ordered Mg₀.₆Zn₀.₄O (space group No. 166); SevenNet-0 (machine-learned potential); average volume per atom: 9.9 Å³ per atom
MgZnGaAl3O8 (space group R3m); SevenNet-0 (machine-learned potential); average volume per atom: 10.0 Å³ per atom
Al8C4S3O (space group R3m); PBEsol; average volume per atom: 14.8 Å³ per atom
ordered Ga₀.₅Al₀.₅InO₃ (space group No. 8); PBE; average volume per atom: 12.0 Å³ per atom
ordered K₁.₅Na₁.₅SbO₄ (space group No. 3); PBEsol; average volume per atom: 14.8 Å³ per atom
Ga2Al2AsSb3 (space group Cm); PET-OMat-S (machine-learned potential); average volume per atom: 28.4 Å³ per atom
OsSbS (space group No. 14); PET-OMAD-S (machine-learned potential); average volume per atom: 18.3 Å³ per atom
beta-Ga₂O₃; CHGNet 0.3.0 (machine-learned potential); average volume per atom: 11.0 Å³ per atom; vs experiment: volume 10.44 Å³/atom (273 K, diffraction)
WGe₂ (space group No. 139); PBEsol; average volume per atom: 14.9 Å³ per atom
alpha-MgCl₂ (space group No. 166); PET-OMat-S+D3(BJ) (machine-learned potential); average volume per atom: 22.0 Å³ per atom; vs experiment: volume 21.88 Å³/atom (diffraction)
AlBPN (space group No. 24); r²SCAN+D3(BJ); average volume per atom: 11.1 Å³ per atom
ordered In₀.₅Ga₀.₂₅Al₀.₂₅As (space group No. 25); MACE-MPA-0 (machine-learned potential); average volume per atom: 26.6 Å³ per atom
ordered LiZnAs₀.₇₅P₀.₂₅ (space group No. 215); PET-OMAD-S (machine-learned potential); average volume per atom: 16.5 Å³ per atom
GaNi₂CeAs (space group No. 107); PBEsol; average volume per atom: 16.0 Å³ per atom
Cu₃Co (space group No. 225); PBE; average volume per atom: 11.8 Å³ per atom
InAlSO2 (space group P1); PBEsol; average volume per atom: 16.2 Å³ per atom
Li4Zn4AsP3 (space group P-43m); LDA; average volume per atom: 15.2 Å³ per atom
Rh₂O₃ (space group No. 167); LDA; average volume per atom: 10.2 Å³ per atom
NiCo₃Si₄ (space group No. 146); PET-OMat-S (machine-learned potential); average volume per atom: 11.0 Å³ per atom
AlB₃Sb₄ (space group No. 215); PBE; average volume per atom: 21.2 Å³ per atom
AgLaF₄ (space group No. 166); PBEsol+D3(BJ); average volume per atom: 15.6 Å³ per atom
MgCaF₄ (space group No. 123); PET-OMAD-S (machine-learned potential); average volume per atom: 11.6 Å³ per atom
TaNb3O8 (space group Cmmm); MACE-MPA-0 (machine-learned potential); average volume per atom: 12.2 Å³ per atom
Mo₃W₂Ta (space group No. 35); MACE-MPA-0 (machine-learned potential); average volume per atom: 16.2 Å³ per atom